Q: What does r2SCAN give for Ca4Bi2O9 [P-3c1]?
A: The static permittivity is 11.1.

Q: What does r²SCAN and PBEsol give for GdS2 (gadolinium sulfide) [P21/c]?
A: The static permittivity is 22.9.

Q: What does r²SCAN and r²SCAN+rVV10 give for CsDyS2 [R-3m]?
A: The static permittivity is 11.7.

Task: estimate the r2SCAN result for Ag2MgSnS4 (silver magnesium tin sulfide) [I-4].
Answer: static permittivity 8.4

Task: estimate the r2SCAN result for Ba8In8O19 (barium indium oxide) [Cm].
Answer: static permittivity 15.7

Task: estimate the r2SCAN result for La3SiO2N3 [Fmm2].
Answer: static permittivity 56.9

Task: estimate the r2SCAN result for Zr3Ni3Sb4 (zirconium nickel antimonide) [I-43d].
Answer: static permittivity 45.9

Q: What does r²SCAN and HSE06 give for AgGeF6 [P-1]?
A: The static permittivity is 6.0.

Task: estimate the r²SCAN and HSE06 result for Li3CeSb2 [P-3m1].
Answer: static permittivity 24.6

Task: estimate the r2SCAN result for BaSnF6 [R-3].
Answer: static permittivity 8.6

Task: estimate the r2SCAN result for Sn5O(PO4)6 [R-3].
Answer: static permittivity 7.9

Q: What does r2SCAN give for LiGaCl3 (lithium gallium chloride) [Pnma]?
A: The static permittivity is 9.0.

Task: estimate the r2SCAN result for Ag2Mg3F8 (silver magnesium fluoride) [C2/m].
Answer: static permittivity 5.5

Task: estimate the r²SCAN+U and PBEsol+U result for A-site-ordered perovskite Fe4Cu3DyO12.
Answer: static permittivity 38.6

Task: estimate the r²SCAN+U and HSE06 result for LaYTi2O6 [Pmc21].
Answer: static permittivity 21.5

Q: What does r2SCAN give for ε-Tm2S3?
A: The static permittivity is 14.8.

Task: estimate the r2SCAN result for Mg2Ag3SbO6 [P3112].
Answer: static permittivity 8.4

Task: estimate the r²SCAN and r²SCAN+rVV10 result for Pd2GeO6 [C2/m].
Answer: static permittivity 11.2

Task: estimate the r²SCAN+U and HSE06 result for Cs2CoF6 (cesium cobalt fluoride) [Fm-3m].
Answer: static permittivity 4.8

Q: What does r2SCAN give for Ba2BN2F [Pnma]?
A: The static permittivity is 12.9.

Q: What does r2SCAN give for Ba3SrY2Sb2O12 [R3]?
A: The static permittivity is 22.6.

Experimentally, SrY2O4 (Pnma) has a static permittivity of 15.4 (polycrystal, microwave measurement at 11 GHz).
Task: estimate the r2SCAN result for SrY2O4 [Cmcm].
Answer: static permittivity 18.0

Q: What does r2SCAN give for YBiO4 (yttrium bismuth oxide) [P21/c]?
A: The static permittivity is 18.9.

Q: What does r²SCAN+U and PBEsol+U give for Nd4Ni3O8 (neodymium nickel oxide) [I4/mmm]?
A: The static permittivity is 25.7.

Task: estimate the r²SCAN and HSE06 result for CuBF5 [C2/c].
Answer: static permittivity 4.1

Q: What does r2SCAN give for barentsite (Na7Al(CO3)2(HCO3)2F4)?
A: The static permittivity is 5.3.

Q: What does r²SCAN and r²SCAN+rVV10 give for Ba6TeSe2S3 [C2/m]?
A: The static permittivity is 12.6.

Task: estimate the r2SCAN result for SrAl12O19 (strontium aluminum oxide) [P63mc].
Answer: static permittivity 10.7

Q: What does r2SCAN give for Cs2MgFeC6N6 [Fm-3m]?
A: The static permittivity is 8.3.

Q: What does r²SCAN and r²SCAN+rVV10 give for RbSrCl3 (rubidium strontium chloride) [Pnma]?
A: The static permittivity is 6.5.

Task: estimate the r2SCAN result for CaLaAl3O7 (calcium lanthanum aluminum oxide) [Cmm2].
Answer: static permittivity 11.6

Q: What does r²SCAN+U and HSE06 give for CuNiV4O12 (copper nickel vanadium oxide) [C2]?
A: The static permittivity is 9.2.